rock-salt NbN: theory against experiment

Shear modulus: experiment: 165 GPa (Voigt average of elastic constants measured by neutron scattering) | calculated: B3LYP 129 GPa; r2SCAN+D4 135 GPa; r2SCAN+D3 136 GPa; HSE06 144.9 GPa; PET-OMAD-S (machine-learned potential) 167.6 GPa; AM05 137.1 GPa; LDA 143.9 GPa; revPBE+D3 142 GPa; HSEsol 161 GPa; PBEsol 136.9 GPa; r2SCAN+SOC 127.5 GPa; r²SCAN 131 GPa; PBE 125.2 GPa; OFR2 130 GPa
Melting point: experiment: 2300 °C, or 2573 K (cubic (A1)); 2477 K (cubic, approximate, unreliable, nitrogen loss on heating); 2330 °C, or 2603 K (cubic B1) | calculated: PET-MAD corrected by r2SCAN, by thermodynamic integration 3008 K
C44: experiment: 117 GPa (295 K, neutron scattering) | calculated: HSE06 87.81 GPa; PBE 74.54 GPa; LAK 71.9 GPa; WC 78.23 GPa; HSE06+D3 96.3 GPa; PBEsol 79.94 GPa; optB86b-vdW 73.6 GPa; revPBE+D3 75.1 GPa; r2SCAN+rVV10 74.1 GPa; LDA 83.14 GPa; PET-OMAD-S (machine-learned potential) 126.9 GPa; RPBE 71.3 GPa; r²SCAN 73.7 GPa; PET-MAD-S 1.6 (machine-learned potential) 26.06 GPa